Simulation summary

DFT-PBEsol gives PbCd$_{2}$S$_{3}$ (lead cadmium sulfide) [Cc] (uniaxially strained by -2.4% along [010]) a unit cell dimension a of 7.531 Å, a b of 13.26 Å, a lattice parameter c of 7.018 Å, a mass density of 5.380 g cm⁻³, a ⟨d$_{NN}$⟩ of 2.554 Å and a shortest center-to-vertex distance in the Cd coordination polyhedron of 2.514 Å. PBE+U predicts that Ba2La2Ni4O11 [Cmmm] has a unit cell dimension a of 7.979 Å, a b of 15.58 Å and a lattice parameter c of 3.920 Å. DFT-PBE gives EuAg$_{5}$ intermetallic [P6/mmm] (biaxially strained by -1% in the (0001) plane) a unit cell dimension a of 5.614 Å, a lattice parameter c of 4.733 Å, a mass density of 8.885 g cm⁻³, a ⟨d$_{NN}$⟩ of 2.900 Å, a shortest center-to-vertex distance in the Eu coordination polyhedron of 3.241 Å and a d$_{max}$ from Eu to its first coordination shell of 3.672 Å. Experimentally, unstrained EuAg5 (P6/mmm) has a = 5.62, c = 4.644 Å (diffraction). DFT-PBEsol gives W$_{3}$MoO$_{12}$ (tungsten molybdenum oxide) [P4mm] (biaxially strained by +1% in the (001) plane) a unit cell dimension a of 5.374 Å, a lattice parameter c of 7.814 Å, a mass density of 6.178 g cm⁻³, a ⟨d$_{NN}$⟩ of 1.837 Å, a shortest center-to-vertex distance in the W coordination polyhedron of 1.759 Å and a d$_{max}$ from W to its first coordination shell of 1.917 Å. DFT (LDA) gives PbSnBi$_{2}$ intermetallic [R3m] a unit cell dimension a of 4.291 Å, a lattice parameter c of 23.52 Å, a mass density of 9.880 g cm⁻³ and a ⟨d$_{NN}$⟩ of 3.131 Å. PBE+D3(BJ) gives 3R-MoS$_{2}$ (uniaxially strained by +2.4% along [11-20]) a unit cell dimension a of 3.157 Å, a lattice parameter c of 17.86 Å, a mass density of 5.098 g cm⁻³, a ⟨d$_{NN}$⟩ of 2.393 Å, a shortest center-to-vertex distance in the S coordination polyhedron of 2.392 Å and a d$_{max}$ from S to its first coordination shell of 2.413 Å. When unstrained MoS2 (3R, R3m) is measured, the density is 5.0098 g/cm³ (single crystal). When unstrained MoS2 (rhombohedral, R3m) is measured, a = 3.16, c = 18.45 Å. DFT-PBE predicts that rock salt LuS has a unit cell dimension a of 5.378 Å, a mass density of 8.839 g cm⁻³, a ⟨d$_{NN}$⟩ of 2.689 Å and a closest interatomic contact involving lutetium of 2.689 Å. Measurements on LuS (Fm-3m) find a = 5.355 Å (NaCl type, 298 K). DFT-r2SCAN predicts that HfZrO$_{4}$ (hafnium zirconium oxide) [R-3m] (external pressure of 6 GPa) has a unit cell dimension a of 3.555 Å, a lattice parameter c of 17.41 Å, a mass density of 8.726 g cm⁻³, a ⟨d$_{NN}$⟩ of 2.168 Å, a shortest center-to-vertex distance in the O coordination polyhedron of 2.160 Å and a d$_{max}$ from O to its first coordination shell of 2.192 Å.